{"formula": "yttrium tantalate", "sg": "I-4m2", "xc": "GGA-PBEsol", "volume per atom [A^3/atom]": 15, "expt.": "YTaO4 (P2/c): volume = 12.21 Å³/atom (diffraction)"}
{"formula": "Ti4AlC2Sn", "sg": "P-6m2", "xc": "PET-MAD-S 1.6 (machine-learned potential)", "volume per atom [A^3/atom]": 14}
{"formula": "InAl5N3P3", "sg": "P3m1", "xc": "GGA-PBE", "volume per atom [A^3/atom]": 16}
{"formula": "TiNbCN", "sg": "R3m", "xc": "GGA-PBE", "volume per atom [A^3/atom]": 10}